Simulation summary

With PET-OMAD-S (machine-learned potential), we obtain for tetragonal PbSnZnS3 [I4mm] a lowest optical phonon at the zone centre (negative if imaginary) of -133.2 cm⁻¹.
With rev-vdW-DF2, we obtain for HfSnS4 [P3m1] a hole mass (harmonic mean over directions) of 0.861 m_e.
Measurements on unstrained InP (zinc blende (B3), F-43m) find a highest zone-centre phonon of 306.9 cm⁻¹ (confocal micro-Raman). With SevenNet-0 (machine-learned potential), we obtain for InP (-1.5% biaxial strain in the (001) plane) (remark: without LO-TO splitting) a highest zone-center phonon of 277 cm⁻¹.
With PBE, we obtain for monoclinic HfWO4 [Pc] a density of states within about 0.4 eV of the Fermi level of 0.338 states/eV per atom.
With PBE, we obtain for Mg2Sn2STe3 [Pmmm] a density of states within about 0.2 eV of the Fermi level of 0.102 states/eV per atom.
Experimentally, unstrained H2NiO2 (beta, brucite type, P-3m1) has an ordered moment of 2 μB (powder, for Ni, neutron diffraction). With vdW-DF-C09, we obtain for beta-H2NiO2 (+0.75% biaxial strain in the (0001) plane) a largest spin moment on one atom of 1.582 μB, an energy relative to the unstrained cell of 0.623 meV/atom and a mean in-plane stress, positive in tension of 1.901 GPa.
In experiments on PtTe2 (P-3m1), the volume is 24.43 Å³/atom (diffraction). With PBE, we obtain for moncheite (PtTe2) a volume of 26.7 Å³ per atom.
With PBE+SOC, we obtain for cubic LiAg [Pm-3m] (on the lattice of MgAg) a density of states within about 0.2 eV of the Fermi level of 0.297 states/eV per atom.
With GW (G₀W₀@PBEsol), we obtain for trigonal Ga3P2As [P3m1] a computed smallest direct gap of 1.996 eV.
With PBEsol, we obtain for InB2N3 [P3m1] a lattice constant a of 2.847 Å, a lattice constant c of 14.80 Å, a density of 5.707 g/cm³, a mean distance to the nearest neighbour of 1.623 Å, a shortest distance from B to its first shell of neighbours of 1.465 Å and a longest distance from B to its first shell of neighbours of 1.721 Å.
With PBEsol, we obtain for Ti3NbN4 [Cmmm] (on the lattice of Zr3NbN4) a density of states within about 0.2 eV of the Fermi level of 0.541 states/eV per atom.
Calculations on SiGe5 [I-4m2] (at 3 GPa) with GFN1-xTB (tight binding) yield a lowest optical phonon at the zone centre (negative if imaginary) of 54.20 cm⁻¹.
With PET-OMat-S (machine-learned potential), we obtain for tetragonal Rb3ZnCl5 [I4/mcm] a shear modulus (Hill average) of 6.51 GPa, a Young's modulus (Hill average) of 16.63 GPa, an elastic constant C11 of 17.31 GPa, an elastic constant C12 of 7.97 GPa, an elastic constant C13 of 10.40 GPa and an elastic constant C33 of 21.02 GPa.
With PBEsol, we obtain for tetragonal In2Te5 [I4/m] (remark: without LO-TO splitting) a highest zone-center phonon of 187 cm⁻¹.
With PBE, we obtain for TaNbO5 [P21/m] (+1.6% biaxial strain in the (001) plane) a computed smallest direct gap of 2.976 eV.
Calculations on rhombohedral W3Mo3Co7 [R3m] with MACE-MPA-0 (machine-learned potential) yield a bulk modulus of 245 GPa.
Experiment gives PdSe2 (layered pentagonal, Pbca) a band gap of 0.49 eV (300 K, photoconductor spectral response). Calculations on cubic PdSe2 with HSEsol yield a computed band gap of 0.00 eV.
With r2SCAN, we obtain for Ru7Rh2Pt5 [P3m1] (+1.6% biaxial strain in the (10-10) plane) a volume of 14.5 Å³ per atom.
With PBEsol, we obtain for rhombohedral SnZrO3 [R3m] (+1% biaxial strain in the (0001) plane) a static dielectric constant of 25.8.
With RPBE, we obtain for orthorhombic FePtPdNi [Pmmm] (remark: doubtful: it includes the strain energy of another functional's geometry) a formation energy of -0.12 eV per atom.
Experimentally, unstrained InS (Pnnm) has a band gap of 1.9 eV (single crystal, 300 K, optical measurements). Calculations on InS [C2/m] (-1% biaxial strain in the (001) plane) with PBE+D3(BJ) yield a computed band gap of 0.93 eV.
With r2SCAN, we obtain for SnPtS4 [C2/m] a hole mass (harmonic mean over directions) of 0.535 m_e.
With PBE+D3(BJ), we obtain for orthorhombic Sn2MgO3 [Cmm2] a density of 5.016 g/cm³, a mean distance to the nearest neighbour of 2.073 Å, a lattice constant a of 5.419 Å, a lattice constant c of 4.657 Å and a mean distance from the Mg site to its 4 nearest neighbours of 2.003 Å.
With PET-MAD-S 1.6 (machine-learned potential), we obtain for trigonal CsRbZrF6 [P-3m1] (P-3m1 order with 0% unlike pairs) an energy relative to the P3m1 order of -4.463 meV/atom.
With PBE, we obtain for rhombohedral ordered MnS0.5Se0.5 [R-3m] (+4.5% biaxial strain in the (0001) plane) a magnetic moment of 0.00 μB per atom.
Calculations on trigonal W3TiS6Se2 [P3m1] with PBE+D3(BJ) yield a density of states within about 0.4 eV of the Fermi level of 0.169 states/eV per atom.
Experiment gives YGa2 (P6/mmm) a volume of 21.05 Å³/atom (diffraction). With r2SCAN, we obtain for hexagonal YGa2 [P6/mmm] a volume of 20.8 Å³ per atom.
Calculations on monoclinic TiWO5 [Pm] (+2% biaxial strain in the (001) plane, other dimensions held) with r2SCAN yield a hole mass (harmonic mean over directions) of 2.088 m_e, an energy relative to the unstrained cell of 14.48 meV/atom and a mean in-plane stress, positive in tension of 9.859 GPa.
With PBE+D3(BJ), we obtain for monoclinic Al6AsP2Sb3 [Cm] (+1.6% uniaxial strain along [001], other dimensions held) (remark: doubtful: it includes the strain energy of another functional's geometry) an energy relative to the unstrained cell of 7.344 meV/atom.
With optB86b-vdW, we obtain for trigonal GeBiSb3Te7 [P3m1] a computed smallest direct gap of 0.213 eV.
With PBE, we obtain for orthorhombic ordered ScGa0.5Al0.5 [Cmmm] a computed band gap of 0.00 eV.
Calculations on tetragonal Sn2ZnH6 [I4/mmm] with WC yield a density of states at the Fermi level of 0.123 states/eV per atom.